{"compound": "Ba₂Sr₂Ge₂AsSe₇", "space_group": "P1, no. 1", "system": "two solute atoms far from each other", "method": "r2SCAN meta-GGA", "remark": "doubtful", "theoretical maximum gap around the Fermi energy [eV]": 0.306}
{"compound": "Li₂BaMnV₂O₈", "space_group": "P3̄, no. 147", "system": "neutral vanadium on the Li site, supercell size: 42 atoms", "method": "r2SCAN+rVV10", "remark": "doubtful", "theoretical maximum gap around the Fermi energy [eV]": 0.872}
{"compound": "CaMgSc4O8", "space_group": "R3m", "method": "r2SCANh", "theoretical maximum gap around the Fermi energy [eV]": 5.327, "theoretical occupied-unoccupied gap [eV]": 5.327}
{"compound": "Ba2LaTaO6", "space_group": "R-3", "method": "SOGGA", "theoretical maximum gap around the Fermi energy [eV]": 3.644, "theoretical occupied-unoccupied gap [eV]": 3.644}
{"compound": "cesium gallium selenide (CsGaSe₂)", "space_group": "C2, no. 5", "system": "I(Se) (6-fold site), 1 of 16 replaced", "method": "HSE06 hybrid DFT", "theoretical maximum gap around the Fermi energy [eV]": 1.581, "theoretical occupied-unoccupied gap [eV]": 1.121, "total spin moment ms of the cell [μB]": 1, "highest spin magnetic moment among all atomic sites [μB]": 0.255}
{"compound": "FeB4O7", "space_group": "Cmcm", "method": "r2SCAN+rVV10", "theoretical maximum gap around the Fermi energy [eV]": 1.350, "theoretical occupied-unoccupied gap [eV]": 0.830}
{"compound": "Ag₃SO₄F", "space_group": "P4̄3m, no. 215", "method": "r2SCAN0", "theoretical maximum gap around the Fermi energy [eV]": 3.656, "theoretical occupied-unoccupied gap [eV]": 3.656}
{"compound": "MgLaNO", "space_group": "Pca2₁, no. 29", "method": "r2SCANh", "theoretical maximum gap around the Fermi energy [eV]": 2.481, "theoretical occupied-unoccupied gap [eV]": 2.481}
{"compound": "chalcopyrite silver indium sulfide", "system": "Ga(Ag), 1 of 8 replaced", "method": "r2SCAN meta-GGA", "theoretical maximum gap around the Fermi energy [eV]": 0.239, "theoretical occupied-unoccupied gap [eV]": 0.099, "experiment": "undoped AgInS2 (chalcopyrite, I-42d): band gap = 1.9 eV (298 K, low-temperature form)"}
{"compound": "beryllium zinc selenide (BeZnSe₂)", "space_group": "Pna2₁, no. 33", "method": "evGW0@r2SCAN", "theoretical maximum gap around the Fermi energy [eV]": 4.067, "theoretical occupied-unoccupied gap [eV]": 4.067}
{"compound": "zinc-blende ZnO", "system": "Se(O), 1 of 16 replaced", "method": "HSE12", "theoretical maximum gap around the Fermi energy [eV]": 2.505, "theoretical occupied-unoccupied gap [eV]": 2.505, "experiment": "undoped ZnO (zinc blende, F-43m): band gap = 3.27 eV"}
{"compound": "Bi₄Si₃O₁₂ (bismuth orthosilicate)", "space_group": "I4̄3d, no. 220", "system": "Co(Si), 1 of 6 replaced", "method": "DD-r2SCANH", "remark": "doubtful", "theoretical maximum gap around the Fermi energy [eV]": 3.373, "experiment": "undoped Bi4Si3O12 (I-43d): optical gap = 4.35 eV (single crystal, transmission cut-off wavelength)"}
{"compound": "InGaZnO₄ (IGZO)", "space_group": "R3m, no. 160", "system": "Na(In), 1 of 7 replaced", "method": "DFT-LDA", "theoretical maximum gap around the Fermi energy [eV]": 1.504, "theoretical occupied-unoccupied gap [eV]": 0.000, "experiment": "undoped InGaZnO4 (R-3m): band gap = 3.27 eV (powder, optical gap)"}
{"compound": "MgAl₂GeN₄", "space_group": "Pm, no. 6", "system": "As(N) (next to 1 Al, 1 Ge and 2 Mg), 1 of 16 replaced", "method": "r2SCANh", "theoretical maximum gap around the Fermi energy [eV]": 1.894, "theoretical occupied-unoccupied gap [eV]": 1.894}
{"compound": "NaAlP2S6", "space_group": "Fdd2", "method": "HSE06 hybrid DFT", "theoretical maximum gap around the Fermi energy [eV]": 3.706, "theoretical occupied-unoccupied gap [eV]": 3.706}
{"compound": "mercury phosphide (HgP₂)", "space_group": "Cm, no. 8", "system": "As(P) (site 2 of 2), 1 of 24 replaced", "method": "rVV10", "theoretical maximum gap around the Fermi energy [eV]": 0.626, "theoretical occupied-unoccupied gap [eV]": 0.626}
{"compound": "ordered ZnS₀.₂₅Se₀.₇₅", "space_group": "P4̄3m, no. 215", "method": "HSE06 hybrid DFT", "theoretical maximum gap around the Fermi energy [eV]": 2.597, "theoretical occupied-unoccupied gap [eV]": 2.597}
{"compound": "cesium magnesium hydride (Cs₂MgH₄)", "space_group": "I4/mmm, no. 139", "system": "neutral V(H) (6-fold site), supercell size: 63 atoms", "method": "HSE06 hybrid DFT", "theoretical maximum gap around the Fermi energy [eV]": 2.496, "theoretical occupied-unoccupied gap [eV]": 1.115, "total spin moment ms of the cell [μB]": 1, "highest spin magnetic moment among all atomic sites [μB]": 0.023}
{"compound": "ordered AgBr₀.₇₅I₀.₂₅", "space_group": "I4̄2m, no. 121", "system": "neutral Br(I), supercell size: 32 atoms", "method": "BEEF-vdW", "theoretical maximum gap around the Fermi energy [eV]": 1.425, "theoretical occupied-unoccupied gap [eV]": 1.425, "experiment": "undoped AgBr0.75I0.25 (alloy, Fm-3m): band gap = 2.45 eV (4.2 K, analysis of the indirect optical absorption edge)"}
{"compound": "ordered MgS₀.₂₅Se₀.₇₅", "space_group": "Pmn2₁, no. 31", "system": "Te(S), 1 of 8 replaced", "method": "HSE06 hybrid DFT", "theoretical maximum gap around the Fermi energy [eV]": 3.594, "theoretical occupied-unoccupied gap [eV]": 3.594}
{"compound": "cesium yttrium fluoride (CsY₂F₇)", "space_group": "Cmmm, no. 65", "system": "neutral V(F) (site 1 of 3), supercell size: 40 atoms", "method": "r2SCANh", "theoretical maximum gap around the Fermi energy [eV]": 6.028, "theoretical occupied-unoccupied gap [eV]": 1.653, "total spin moment ms of the cell [μB]": 1, "highest spin magnetic moment among all atomic sites [μB]": 0.055}
{"compound": "In₄Ga₂P₅As", "space_group": "Pm, no. 6", "system": "neutral V(In) (site 1 of 4), supercell size: 24 atoms", "method": "HSEsol", "remark": "doubtful: the moment doesn't fit the electron count, so bands are partly filled on this k-mesh", "theoretical maximum gap around the Fermi energy [eV]": 0.538, "theoretical occupied-unoccupied gap [eV]": 0.000, "total spin moment ms of the cell [μB]": 1.5, "highest spin magnetic moment among all atomic sites [μB]": 0.481}
{"compound": "ordered Ga₀.₁₂₅Al₀.₈₇₅N", "space_group": "Amm2, no. 38", "method": "r2SCAN+D3(BJ)-ATM", "theoretical maximum gap around the Fermi energy [eV]": 3.641, "theoretical occupied-unoccupied gap [eV]": 3.641}
{"compound": "K2Cr2O7", "space_group": "C2/c", "system": "neutral Cr vacancy, 44-atom cell", "method": "HSE06 hybrid DFT", "theoretical maximum gap around the Fermi energy [eV]": 2.737, "theoretical occupied-unoccupied gap [eV]": 2.737, "total spin moment ms of the cell [μB]": 6, "highest spin magnetic moment among all atomic sites [μB]": 1.707}
{"compound": "beta-PbO", "space_group": "Pbcm", "method": "DD-RSH-CAM", "theoretical maximum gap around the Fermi energy [eV]": 3.369, "theoretical occupied-unoccupied gap [eV]": 3.369, "experiment": "band gap = 2.7 eV (at an unstated temperature)"}
{"compound": "iridium tin selenide (IrSnSe)", "space_group": "P2₁/c, no. 14", "method": "HSE06 hybrid DFT", "theoretical maximum gap around the Fermi energy [eV]": 0.917, "theoretical occupied-unoccupied gap [eV]": 0.917}
{"compound": "cesium lanthanum lead fluoride (CsLaPbF₆)", "space_group": "P3, no. 143", "system": "neutral Laᵢ, supercell size: 27 atoms", "method": "HSE06 hybrid DFT", "theoretical maximum gap around the Fermi energy [eV]": 3.291}
{"compound": "Cd₃Zn₃S₄Te₂", "space_group": "Cm, no. 8", "method": "r2SCAN+D4+SOC", "theoretical maximum gap around the Fermi energy [eV]": 0.743, "theoretical occupied-unoccupied gap [eV]": 0.743}
{"compound": "indium aluminum sulfide (InAlS₃)", "space_group": "C2/m, no. 12", "method": "M05", "theoretical maximum gap around the Fermi energy [eV]": 3.284, "theoretical occupied-unoccupied gap [eV]": 3.284}
{"compound": "zinc-blende cadmium selenide", "system": "Sn(Se), 1 of 16 replaced", "method": "HSE06 hybrid DFT", "remark": "doubtful", "theoretical maximum gap around the Fermi energy [eV]": 0.516, "experiment": "undoped CdSe (sphalerite, F-43m): band gap = 1.7 eV (300 K, direct)"}
{"compound": "scandium indium aluminum nitride (ScInAl₂N₄)", "space_group": "P3m1, no. 156", "method": "rVV10", "theoretical maximum gap around the Fermi energy [eV]": 1.165, "theoretical occupied-unoccupied gap [eV]": 1.165}
{"compound": "Hf3GeO8", "space_group": "P2/m", "method": "CAM-B3LYP", "theoretical maximum gap around the Fermi energy [eV]": 7.518, "theoretical occupied-unoccupied gap [eV]": 7.518}